Calculated properties

orthorhombic CsSi3As3 [Pbam, no. 55]
functional: r²SCAN
Λ at κ_cum/κL = 0.5 (r2SCAN phonon BTE, 300 K): 12.9 nm
isotope-pure κph at T = 300 K, averaged over directions (BTE, r2SCAN): 2.31 W/m-K
four-phonon contribution to the total scattering rate of heat-carrying phonons at 300 K (BTE, r2SCAN): 9.6 %
increase in κL from natural abundance to isotopically pure at 300 K in r2SCAN: 1.2 %

Nb3P [I-4]
functional: Meep, on r2SCAN
wire-grid polarisation extinction ratio for 365 nm light: 33.9 dB
transmittance of the wire-grid polariser at a wavelength of 365 nm: 66 %

TmBO3 [Ama2]
functional: DD-r2SCANH
remark: 4f levels left out
difference between the lowest direct and fundamental band gaps (E_dir − Eg) in DD-r2SCANH: 0.77 eV

andalusite (Al2SiO5), temperature: 300, mass of: Al, mass: 69.7
functional: Boltzmann equation in r2SCAN, with Al's mass set to 69.7
wave-like tunneling fraction of the lattice thermal conductivity at 300 K from the Boltzmann transport equation in r2SCAN with the mass of one element altered: 4.84 %
r2SCAN BTE 4ph share of heat-carrying phonon scattering at T = 300 K with mass substitution on one element: 7.2 %
phonon mean free path at 50% cumulative lattice thermal conductivity at 300 K (BTE, r2SCAN, one element's mass changed): 89.0 nm
κph,a (300 K, r2SCAN BTE, modified mass for one atomic species): 7.51 W/m-K
b-direction κph at 300 K from the Peierls–Boltzmann equation at the r²SCAN level, with one element assigned a different atomic mass: 11.36 W/m-K
κL along c at 300 K (r2SCAN BTE, mass of one atomic species changed): 12.53 W/m-K

hexagonal Fe3Sn
functional: r²SCAN
cell volume per atom: 14.2 Å³/atom
lab value: volume 13.98 Å³/atom (diffraction)

monoclinic LaY3Se6 [P21/m, no. 11]
functional: phonons at Γ and the response to a field (r2SCAN+rVV10)
εs (AMSET input): 15.8
effective polar optical phonon energy: 28 meV

monoclinic Pm3CO2 (10-1) [C2/c, no. 15]
functional: r²SCAN
surface formation energy: 1.00 J m-2

monoclinic Nb5Se2S2 [C2/m, no. 12]
functional: r²SCAN
bulk modulus B0: 130 GPa

Li2MnCrO4 [C2/c]
functional: r²SCAN
bulk modulus B0: 133 GPa

orthorhombic IrBi3 [Pnma, no. 62]
functional: r2SCAN+D4
density ρ: 12.36 g/cm^3
energy relative to competing phases: 83 meV atom⁻¹
D(EF): 0.55 per eV per atom

monoclinic BaTi5O11 [P21/c, no. 14]
functional: DD-r2SCANH with spin-orbit coupling
theoretical bandgap energy: 4.75 eV

monoclinic V4As3 [C2/m, no. 12]
functional: r²SCAN
density ρ: 6.54 g/cm^3
energy relative to competing phases: -4 meV atom⁻¹
E_coh: 4.53 eV atom⁻¹
D(EF): 0.42 per eV per atom

cubic HfW2O8 [P213, no. 198]
functional: r2SCAN's bands fitted to HSE06's (with spin-orbit coupling)
band-gap energy of the bands employed, from HSE06 with spin-orbit coupling (SOC): 5.46 eV

Hg3ZrTe2Cl6 [P21/c]
functional: AMSET (on r2SCAN's bands)
μn (photodiode): 3.3 cm²/Vs
hole mobility in the photodiode: 0.8 cm²/Vs

orthorhombic Cu2SiSe2S [Cmc21, no. 36]
functional: B3LYP, of the electrons alone, at long wavelengths
refractive index anisotropy (Δn): 0.118
RI: 2.684

orthorhombic Sc5Ge2Te2 (100) [Cmce, no. 64]
functional: PBEsol
surface formation energy: 0.58 J m-2